Simulation summary

According to DD-RSH-CAM, Ge(B) in GaAlBN3 (No. 4) (1 in every 6 substituted) has a theoretical widest gap in the density of states around E_F of 3.255 eV, a theoretical gap between the highest occupied and lowest unoccupied levels of 1.439 eV, a total spin moment m_s of the cell of 1 Bohr magnetons and a highest spin magnetic moment among all atomic sites of 0.148 Bohr magnetons. According to GGA-PBEsol, Lu(La) in monoclinic lanthanum niobate (1 in every 4 substituted) (remark: doubtful: the cells may differ in a second way, such as a distortion that only some of them made, so their differences needn't come from the stated change) has a theoretical widest gap in the density of states around E_F of 3.968 eV and a theoretical gap between the highest occupied and lowest unoccupied levels of 3.968 eV. Experiment gives undoped LaNbO4 (monoclinic fergusonite, C2/c) a band gap of 4.35 eV (powder, UV-vis diffuse reflectance). According to HSE, CsCdInP2 (C2/m) has a theoretical widest gap in the density of states around E_F of 1.228 eV and a theoretical gap between the highest occupied and lowest unoccupied levels of 1.228 eV. At the DD-r²SCANH level, W(Ta) in TaO2F (tantalum dioxyfluoride) (No. 46) (1 in every 8 substituted) (remark: doubtful: a missing or small moment may come from starting with too little spin, or none) shows a theoretical widest gap in the density of states around E_F of 3.637 eV, a theoretical gap between the highest occupied and lowest unoccupied levels of 0.000 eV, a total spin moment m_s of the cell of 0.000 Bohr magnetons and a highest spin magnetic moment among all atomic sites of 0.000 Bohr magnetons. Measurements on undoped TaO2F (Pm-3m) find an optical gap of 4.1 eV (powder, diffuse reflectance). According to DD-r²SCANH, P(N) in ThCdNAs (No. 166) (1 in every 8 substituted) has a theoretical widest gap in the density of states around E_F of 1.267 eV and a theoretical gap between the highest occupied and lowest unoccupied levels of 1.267 eV. According to DD-r²SCANH, Bi(Hf) in ordered Hf0.5Zr0.5O2 (No. 109) (1 in every 4 substituted) has a theoretical widest gap in the density of states around E_F of 3.410 eV, a theoretical gap between the highest occupied and lowest unoccupied levels of 1.712 eV, a total spin moment m_s of the cell of 1 Bohr magnetons and a highest spin magnetic moment among all atomic sites of 0.203 Bohr magnetons. At the HSE level, Ga(Sn) in PbSnS2 (No. 160) (1 in every 7 substituted) shows a theoretical widest gap in the density of states around E_F of 0.238 eV and a theoretical gap between the highest occupied and lowest unoccupied levels of 0.000 eV. Measurements on undoped PbSnS2 (Pnma) find an optical gap of 1.05 eV. At the DD-r²SCANH level, neutral V(Rb) (9-fold site) in Rb2PdSSe (No. 36) (30-atom host supercell) shows a theoretical widest gap in the density of states around E_F of 1.608 eV and a highest spin magnetic moment among all atomic sites of 0.224 Bohr magnetons. According to GGA-PBEsol, neutral V(Zn) (site 5 of 5) in MgZn5S4Se2 (No. 156) (36-atom host supercell) (remark: doubtful: the moment doesn't fit the electron count, so bands are partly filled on this k-mesh) has a theoretical widest gap in the density of states around E_F of 1.515 eV and a theoretical gap between the highest occupied and lowest unoccupied levels of 0.000 eV. At the LDA level, Li4HF3 (No. 221) shows a theoretical widest gap in the density of states around E_F of 6.695 eV and a theoretical gap between the highest occupied and lowest unoccupied levels of 6.695 eV. According to HSE, BaSr3Ti4O12 (No. 123) has a theoretical widest gap in the density of states around E_F of 3.295 eV and a theoretical gap between the highest occupied and lowest unoccupied levels of 3.295 eV. In the lab, Ba0.25Sr0.75TiO3 (alloy, Pm-3m) shows a band gap of 3.4 eV (film, UV-vis spectrophotometry). At the mBEEF level, C(O) (next to 2 Mg and 2 Ti) in karrooite (magnesium dititanate) (1 in every 30 substituted) shows a theoretical widest gap in the density of states around E_F of 1.104 eV and a theoretical gap between the highest occupied and lowest unoccupied levels of 1.104 eV. Experimentally, undoped MgTi2O5 (pseudobrookite, Cmcm) has a band gap of 3.4 eV.